Simulation summary

DFT (r2SCAN) predicts that Rb2KAg3Sb2 (space group R-3m) (-2% biaxial strain in the (10-10) plane) has a directional harmonic mean hole mass ⟨1/m$_h$*⟩⁻¹ of 0.594 m0, a strain energy per atom of 2.347 meV/atom and a mean in-plane stress σ$_∥$ (positive = tensile) of -0.562 GPa.
rSCAN predicts that CFN (space group Imm2) (remark: doubtful) has a directional harmonic mean hole mass ⟨1/m$_h$*⟩⁻¹ of 4.119 m0.
DFT (r2SCAN) gives chalcopyrite GaCuTe$_2$ (space group I$\bar{4}$2d) (under uniaxial strain of +3% in the [100] direction, other dimensions fixed) a directional harmonic mean hole mass ⟨1/m$_h$*⟩⁻¹ of 0.158 m0, a strain energy per atom of 5.894 meV/atom and a tension-positive uniaxial stress of 2.260 GPa. Experiment gives GaCuTe2 (I-42d) a hole mass of 0.65 m_e (powder, doped, 300 K, density-of-states mass from measured Seebeck and Hall data).
r2SCAN+rVV10 predicts that PtFeHf$_2$Sb$_2$ (space group I$\bar{4}$2d) has a directional harmonic mean hole mass ⟨1/m$_h$*⟩⁻¹ of 1.179 m0.
HSEsol gives BaAgAlF6 (space group P312) (remark: doubtful) a directional harmonic mean hole mass ⟨1/m$_h$*⟩⁻¹ of 8.069 m0.
MVS predicts that Al$_3$In$_3$Sb$_4$As$_2$ (space group P3m1) has a directional harmonic mean hole mass ⟨1/m$_h$*⟩⁻¹ of 0.268 m0.
MVS predicts that monoclinic K2TiBr4I2 (space group C2/m) (under 6 GPa pressure) has a directional harmonic mean hole mass ⟨1/m$_h$*⟩⁻¹ of 0.769 m0 and a median optical transition energy E$_{med}$ of 4.217 eV.
LDA+U predicts that C20H8F2Mn2O8S2 (space group P-1) (remark: doubtful) has a directional harmonic mean hole mass ⟨1/m$_h$*⟩⁻¹ of 3.845 m0.
DFT (r2SCAN) predicts that CdZnMg$_4$O$_6$ (space group C2) (-1% uniaxial strain parallel to [010]) has a directional harmonic mean hole mass ⟨1/m$_h$*⟩⁻¹ of 0.949 m0, a strain energy per atom of 0.876 meV/atom and a tension-positive uniaxial stress of -2.659 GPa.
mBEEF predicts that C$_{34}$H$_{20}$F$_4$O$_2$ (space group P$\bar{1}$) (1.5 GPa) (remark: doubtful) has a directional harmonic mean hole mass ⟨1/m$_h$*⟩⁻¹ of 1.602 m0.
TASK predicts that MoBaO$_4$ (space group I4$_1$/a) (16 GPa) (remark: doubtful) has a directional harmonic mean hole mass ⟨1/m$_h$*⟩⁻¹ of 2.532 m0.
DFT (PBEsol) predicts that Ca2AuO2Cl (space group R-3m) (+2% biaxial strain in the (0001) plane, other dimensions held) (remark: doubtful) has a directional harmonic mean hole mass ⟨1/m$_h$*⟩⁻¹ of 6.848 m0.
DFT (r2SCAN) predicts that chalcopyrite ZnSiP$_2$ (space group I$\bar{4}$2d) (-0.8% equibiaxial strain in (001)) has a directional harmonic mean hole mass ⟨1/m$_h$*⟩⁻¹ of 0.320 m0, a strain energy per atom of 1.152 meV/atom and a mean in-plane stress σ$_∥$ (positive = tensile) of -1.233 GPa. In experiments on unstrained ZnSiP2 (I-42d), the hole mass is 0.4 m_e.
rev-vdW-DF2 predicts that Bi$_2$Zn$_3$S$_2$Cl$_8$ (space group C2/m) has a directional harmonic mean hole mass ⟨1/m$_h$*⟩⁻¹ of 1.510 m0.
DFT (r2SCAN) gives La$_2$NOCl (space group P3m1) (remark: doubtful) a directional harmonic mean hole mass ⟨1/m$_h$*⟩⁻¹ of 3.981 m0.
WC predicts that Pb6SSeTe4 (space group Cm) (remark: doubtful) has a directional harmonic mean hole mass ⟨1/m$_h$*⟩⁻¹ of 0.215 m0.